Simulation summary

r²SCAN run on trigonal AuGeBi [P3m1] finished: atomic volume = 24.1 Å3/atom
MACE-MPA-0 (machine-learned potential) run on tetragonal Al7AuBa2 [P-4m2] finished: atomic volume = 23.4 Å3/atom
r²SCAN run on rhombohedral ordered BaS0.5Se0.5 [R-3m] finished: Hill shear modulus = 24.31 GPa, Young's modulus (Voigt–Reuss–Hill average) = 60.78 GPa, elastic stiffness constant C11 = 70.94 GPa, elastic stiffness constant C12 = 21.82 GPa, elastic stiffness constant C13 = 28.76 GPa
HSE run on rhombohedral ordered Cd0.5Hg0.5Se [R3m] finished: computed band-gap energy = 0.48 eV
r²SCAN+SOC run on cubic Rb2SeCl6 [Fm-3m] finished: atomic volume = 28.4 Å3/atom; vs experiment: volume 27.59 Å³/atom (diffraction)
GGA-PBEsol run on tetragonal Ga3CuP2Te2 [P-4m2] (remark: doubtful: the gap is so narrow that the bands may be inverted) finished: electron effective mass = 0.08 m0
PET-MAD-S 1.6 (machine-learned potential) run on orthorhombic Ti3WTa2 [Amm2] (remark: without LO-TO splitting) finished: highest phonon wavenumber at q = 0 (without LO–TO splitting) = 226 1/cm
GGA-PBEsol run on Al3P2As [I-4m2] finished: elastic stiffness constant C13 = 62.24 GPa, elastic stiffness constant C33 = 120.3 GPa, elastic stiffness constant C44 = 56.56 GPa, Poisson's ratio (Voigt–Reuss–Hill average) = 0.274, theoretical Vickers hardness (Hv, empirical model) = 6.576 GPa, longitudinal acoustic velocity (polycrystalline average) = 7.024 km/s
r²SCAN+rVV10 run on CdPb4SSe4 [I-4m2] finished: computed band-gap energy = 0.65 eV
r²SCAN run on Sr2PtCu [R3m] (remark: without LO-TO splitting) finished: highest phonon wavenumber at q = 0 (without LO–TO splitting) = 191 1/cm
rigid-ion Morse (force field) run on NiAs-type BaO, -3% biaxial strain in (11-20), no Poisson relaxation (remark: without LO-TO splitting) finished: highest phonon wavenumber at q = 0 (without LO–TO splitting) = 504 1/cm; vs experiment: unstrained BaO (Fm-3m): highest zone-centre phonon 146 cm⁻¹ (infrared TO mode)
PBEsol+SOC run on tetragonal RhSc2Mg [P4mm], at 6 gigapascals finished: net magnetization = 0.00 μB/atom